Calculated properties

Sr4Te3 (R-3m) by PET-MAD-S 1.6 (machine-learned potential) -> softest optical mode frequency at q = 0 (negative if unstable) 36.97 cm^-1
IrAuO2 (P6_3/mmc) by N12 -> Debye temperature derived from elastic moduli 271.2 K
Al4CoAg3 (P4/mmm) by r2SCAN+rVV10 -> net spin moment 0.11 μ_B/atom
Na2ScCl5 (P4/mmm) by N12-SX -> calculated smallest direct gap 4.748 eV
Ga3InNAs3 (Cm) by DFT-PBEsol -> bulk modulus K 74 GPa
AgSr2Sb (R-3m) by DFT-PBEsol (remark: doubtful: the gap is so narrow that the bands may be crossed or inverted) -> calculated smallest direct gap 0.205 eV
WZn3N4 (I-42m) by DFT-HSE06 (remark: doubtful: it includes the strain energy of another functional's geometry) -> E_f -0.27 eV per atom
B2 TiRu (Pm-3m), -1.5% uniaxial strain along [111] by r2SCAN+SOC -> N(E) within ~0.2 eV of EF 0.224 states/eV per atom, Fermi velocity averaged over the Fermi surface 7.472 10⁵ m/s, strain-induced change in total energy 2.599 meV atom⁻¹, tension-positive uniaxial stress -3.815 GPa
ZnGe2O5 (C2/c) by DD-RSH-CAM -> calculated smallest direct gap 5.960 eV
cubic perovskite MoBaO3 (Pm-3m), +3.6% biaxial strain in (001), no Poisson relaxation by PET-MAD-S 1.6 (machine-learned potential) -> strain-induced change in total energy 37.97 meV atom⁻¹, average in-plane stress (tensile positive) 11.79 GPa
CdZnGe2Bi4 (I-4), -4.5% biaxial strain in the (001) plane by MACE-MPA-0 (machine-learned potential) -> volume 33.2 Å^3/atom
NbW2TaP4 (P-6m2) by PET-OMat-S (machine-learned potential) -> softest optical mode frequency at q = 0 (negative if unstable) 94.14 cm^-1
2H-YCuO2 (P63/mmc), +0.8% uniaxial strain along [0001] by DFT-HSE06 -> calculated band-gap energy 3.99 eV; vs measured: unstrained YCuO2 (phase not stated): optical gap 3.5 eV
MnP-type NiSi (Pnma), -3% uniaxial strain along [001] by AM05 -> volume 11.6 Å^3/atom; vs measured: unstrained NiSi (Pnma): volume 12.09 Å³/atom (diffraction)
Al2Ga3N4P (R3m) by PET-OMAD-S (machine-learned potential) -> softest optical mode frequency at q = 0 (negative if unstable) 71.50 cm^-1
Ca2AgAs (Fm-3m) by DFT-PBEsol -> polycrystalline P-wave velocity 4.410 km/s, polycrystalline shear wave velocity 2.551 km/s, Debye temperature derived from elastic moduli 295.8 K
InAl3Sb4 (P-4m2) by DFT-PBEsol -> bulk modulus K 51 GPa
Mg4Nb2O9 (P63/m) by SevenNet-l3i5+D3(BJ) (machine-learned potential) -> softest optical mode frequency at q = 0 (negative if unstable) -138.9 cm^-1
Pd2Pt (P-3m1), +3% biaxial strain in (0001), no Poisson relaxation by DFT-r2SCAN -> softest optical mode frequency at q = 0 (negative if unstable) 72.97 cm^-1
BiNiLa (P6_3/mmc) by DFT-PBEsol (remark: without LO-TO splitting) -> highest-frequency Γ mode without LO–TO splitting 192 cm^-1
ordered Al0.25Ga0.75P (P3m1) by DFT-HSE06 -> calculated band-gap energy 2.18 eV
SnPdS2 (R-3m) by BLYP -> N(E) within ~0.2 eV of EF 0.756 states/eV per atom, Fermi velocity averaged over the Fermi surface 5.110 10⁵ m/s
Pt2BaAs (I-42d) by DFT-PBEsol -> softest optical mode frequency at q = 0 (negative if unstable) 11.92 cm^-1
V2TiCaO8 (I-4m2) by DFT-PBEsol -> average electron effective mass 1.03 m_0